First-principles data

C8H7SbSe2 (space group P2_1); r2SCAN+D3(BJ); ΔHf 0.21 eV atom⁻¹
Pt3Ni2 (space group P-1), spin-polarized, FM; DFT (r2SCAN); net magnetic moment μ 0.57 μ_B/atom
powellite (CaMoO4); PET-MAD-S 1.6 (machine-learned potential); V/N 13.0 Å³/atom; vs measured: volume = 12.98 Å³/atom (diffraction)
P4Te3 (space group R-3m); SevenNet-l3i5 (machine-learned potential) (remark: doubtful: it relaxed to a cell whose proportions differ from the given one's by over 8%); elastic constant C44 11.10 GPa; isotropic Poisson ratio (VRH) 0.369; longitudinal wave velocity of the polycrystalline aggregate 2.861 km/s; transverse sound velocity vt of the polycrystalline aggregate 1.303 km/s; θD from the mean sound velocity 149.3 K
Pb2TiSnO6 (space group P4/mmm); DFT-PBEsol; V/N 12.8 Å³/atom
NaCaIrH6 (space group P4/nmm), (001) in-plane biaxial strain of +0.8%; DD-RSH-CAM; calculated direct gap Eg,dir 6.215 eV
HfAuZn4 (space group F-43m); DFT (LDA); calculated band gap Eg 0.00 eV
CaAgBi2 (space group P4/nmm); DFT (r2SCAN); ΔHf -0.43 eV atom⁻¹
CsKSe (space group P4/nmm); rMS-RPBEl; ΔHf -1.06 eV atom⁻¹
CaMn2O5 (space group Pmmn); PBEsol+DMFT; calculated band gap Eg 1.54 eV
Ba3SnBr2 (space group Immm); DFT (r2SCAN); V/N 41.8 Å³/atom
ReW3Se7Te (space group P3m1); SCAN (remark: doubtful: it includes the strain energy of another functional's geometry); ΔHf -0.35 eV atom⁻¹
MgYPd (space group P6_3/mmc); MS1; V/N 21.7 Å³/atom
Ta7Ni (space group I4/mmm); DFT-PBEsol (remark: doubtful: two programs disagree under PBEsol); n(589 nm) 2.815; extinction coefficient k at 589 nm 4.295
GeBiSbS4, two-dimensional crystal; optB88-vdW; CBM effective mass 0.17 mₑ
Pb2SrCaS4 (space group P2/m); DFT (r2SCAN); V/N 26.2 Å³/atom